Computed values

The (100) surface plane of dittmarite-type KH2NiPO5 (11.0 Å film) was studied in HISS, where its largest on-site spin moment equals 1.786 μ_B.
Within TASK, γ-CuMoO$_4$ (space group P-1) is found to have a largest on-site spin moment of 0.665 μ_B.
The (001) surface of CoTeO$_3$ (space group Pnma) (10.5 Å thick) was studied in HISS (remark: not the ground state; doubtful: the result may have an error that comes from the set-up or the analysis), where its largest on-site spin moment equals 2.670 μ_B.
Ba2ZrMnO6 (space group Fm-3m) was studied in mBJ (remark: not the ground state), where its largest on-site spin moment equals 2.545 μ_B.
Experimentally, CsMnBr3 (P63/mmc) has an ordered moment of 3.3 μB (for Mn, neutron diffraction). Within r2SCAN+rVV10, CsMnBr$_3$ (space group P6$_3$/mmc) (remark: not the ground state) is found to have a largest on-site spin moment of 4.598 μ_B.
N substituting for O in BaH4O2Br2 (space group C2/c) (1 in 16) was studied in EV93 (remark: doubtful: differences from other cells or methods may come from unequal k-meshes, smearings or other settings), where its largest on-site spin moment equals 0.597 μ_B.
The (11-20) surface of CsInVCl$_6$ (space group P312) (9.8 Å thick) was studied in r2SCAN+rVV10 (remark: not the ground state; doubtful: the cell's symmetry or starting geometry may have kept it from a lower structure), where its largest on-site spin moment equals 2.455 μ_B.
Within PBEsol, Cs$_2$MnZnF$_6$ (space group Fm-3m) is found to have a largest on-site spin moment of 4.375 μ_B.